Simulation summary

AgGaV2O7 [P-1]; r2SCAN+U; enthalpy of formation -2.03 eV per atom
dolomite-type MgSn(BO3)2; HSE06; HSE06 Fermi surface complexity factor for electrons 1.1; effective mass m* of electrons along the axis of smallest mass from the HSE06 hybrid functional 0.57 mₑ; largest principal electron effective mass (HSE06) 1.34 mₑ; smallest HSE06 direct gap between the first and second conduction bands near the band edge 2.68 eV; assured HSE06 conduction-band complexity factor 1.1; assured HSE06 electron DOS effective mass 0.73 mₑ
CuInTeS [I212121]; r2SCAN+rVV10; theoretical VBM–CBM gap 0.20 eV
In3Te4 [R-3m]; rev-vdW-DF2; theoretical VBM–CBM gap 0.00 eV
ZrNi4As2(211) surface [No. 136]; RPBE; RPBE-calculated hydrogen adsorption energy ΔE_H* -0.61 eV; adsorption energy of CH3 calculated with the RPBE functional 0.58 eV; E_ads(H) − E_ads(CH3) (RPBE) -1.19 eV
Y2AuTe [No. 63]; r2SCAN; energy cost of the most favourable interchange of two atoms of different species 1.08 eV
TiNb4C4 [No. 8]; r2SCAN; enthalpy of formation -0.74 eV per atom
Nb2PdTe6 [C2/m]; vdW-DF3-opt2; enthalpy of formation -0.40 eV per atom
BaCuAs2 [Cmcm]; r2SCAN+rVV10; D_calc 6.48 g/cm³; formation energy ΔEcp relative to the most competing phases 10 meV atom⁻¹; cohesive energy 3.89 eV per atom; DOS at the Fermi level 0.27 per eV per atom
AgZnGaS3 [I-42d]; r2SCAN+rVV10; D_calc 4.57 g/cm³; formation energy ΔEcp relative to the most competing phases 17 meV atom⁻¹; cohesive energy 3.57 eV per atom
GaAl3N4 [Pm]; PBE0; theoretical VBM–CBM gap 5.67 eV [observed: Al0.75Ga0.25N (alloy, wurtzite, P63mc): band gap 5.25 eV (film, 300 K, deep-UV photoluminescence)]
FeCo4Ga [No. 156]; r2SCAN; D_calc 8.74 g/cm³; formation energy ΔEcp relative to the most competing phases 34 meV atom⁻¹; cohesive energy 4.54 eV per atom; DOS at the Fermi level 0.68 per eV per atom
lanthanum(III) tungstate [No. 60], neutral missing oxygen atom, O-rich growth conditions; r2SCAN; formation energy 5.35 eV
Rb2NaYI6 [No. 225]; HSE06; theoretical VBM–CBM gap 4.14 eV
ilmenite sodium bismuthate [No. 148]; optB86b-vdW; magnetic moment 0.00 Bohr magnetons per atom
Ga2GeO5(011) surface [No. 2]; r2SCAN; surface energy σ 1.11 J m-2
tetraphosphorus hexasulfide [No. 11]; r2SCAN+rVV10; D_calc 2.23 g/cm³; formation energy ΔEcp relative to the most competing phases 15 meV atom⁻¹; cohesive energy 3.46 eV per atom
MoCrC [No. 14]; r2SCAN; enthalpy of formation -0.04 eV per atom
β-DyAl3(01-15) surface; r2SCAN; surface energy σ 1.33 J m-2
potassium tetraperoxotantalate [No. 121]; HSE06; theoretical VBM–CBM gap 5.41 eV
Hf11N12 [No. 2]; PBEsol; enthalpy of formation -1.87 eV per atom
MgZnSi2As4 [I-4], Fe on Si's site; the study of a defect (r2SCAN, against HSE06's band edges); energy of formation of the defect with the Fermi energy at the gap centre, in the growth limit that favours it 1.09 eV; mid-gap defect formation energy minimised over sites and allowed chemical potentials 1.09 eV
Mg2SnSe4 [No. 82]; HSE06; theoretical smallest direct band-gap energy Eg,dir 2.34 eV; theoretical band-gap energy (incl. SOC) 2.21 eV
La3BiO6 [No. 148]; HSE06; enthalpy of formation -2.90 eV per atom